Computed values

formula; symmetry; method; remark; result; experiment
TiMoN2; No. 156; PBE; -; "a-axis lattice constant 3.095 Å; cell length c 5.793 Å; D_calc 5.937 g/cm3; average nearest-neighbor distance ⟨d_NN⟩ 1.951 Å"; -
CoO (cobalt monoxide); No. 160; rigid-ion Morse (force field); doubtful; mean atomic volume 12 A^3/atom; CoO (Fm-3m): volume 9.68 Å³/atom (diffraction)